{"formula": "InGa₄P₂Sb₃", "sg": "R3m", "case": "at 1 GPa", "xc": "HSE06", "volume per atom [Å^3/atom]": 26.1}
{"formula": "WCo₃Al₂", "sg": "P4/mmm", "case": "+1.5% isotropic strain within the (001) plane", "xc": "MS-PBEl", "volume per atom [Å^3/atom]": 12.0}
{"formula": "Cu5SbTe2", "sg": "I4/mmm", "xc": "r2SCAN+rVV10", "volume per atom [Å^3/atom]": 18.6}
{"formula": "In₄AlPAs₄", "sg": "Imm2", "xc": "r2SCAN+D4", "volume per atom [Å^3/atom]": 26.4}
{"formula": "Hg₂I₄BrCl", "sg": "P1", "xc": "SCAN+rVV10", "volume per atom [Å^3/atom]": 37.1}
{"formula": "Sn2SiGe2", "sg": "Imm2", "xc": "GFN1-xTB (tight binding)", "volume per atom [Å^3/atom]": 26.9}
{"formula": "TaNb2Si2", "sg": "P4/mbm", "xc": "MS2", "volume per atom [Å^3/atom]": 15.6}
{"formula": "TiCl2", "sg": "R3m", "xc": "HSE06+D3", "volume per atom [Å^3/atom]": 19.1}
{"formula": "LiBeP", "sg": "P4/nmm", "case": "-0.75% uniaxial strain along [001]", "observed": "unstrained LiBeP (P4/nmm): volume = 13.15 Å³/atom (diffraction)", "xc": "PBEsol+D3(BJ)", "volume per atom [Å^3/atom]": 12.0}
{"formula": "hexagonal tungsten silicide", "observed": "WSi2 (I4/mmm): volume = 13.48 Å³/atom (diffraction)", "xc": "MACE-MPA-0 (machine-learned potential)", "volume per atom [Å^3/atom]": 13.4}
{"formula": "GaAl₃P₃As", "sg": "Amm2", "xc": "HSE06", "volume per atom [Å^3/atom]": 21.1}
{"formula": "chalcopyrite zinc silicon diphosphide", "case": "uniaxially strained by +0.8% along [100]", "xc": "r2SCAN", "volume per atom [Å^3/atom]": 18.9}
{"formula": "MgZn₂Al₂O₆", "sg": "R3m", "xc": "SevenNet-l3i5 (machine-learned potential)", "volume per atom [Å^3/atom]": 10.9}
{"formula": "Co₃PtNi₂", "sg": "P3m1", "xc": "HSE06", "remark": "doubtful: the cell isn't fully relaxed", "volume per atom [Å^3/atom]": 12.8}
{"formula": "TaMnIr2", "sg": "P4/mmm", "xc": "PET-OMat-S (machine-learned potential)", "volume per atom [Å^3/atom]": 14.7}
{"formula": "Cd₆S₃Se₂Te", "sg": "P3m1", "xc": "HISS", "volume per atom [Å^3/atom]": 27.7}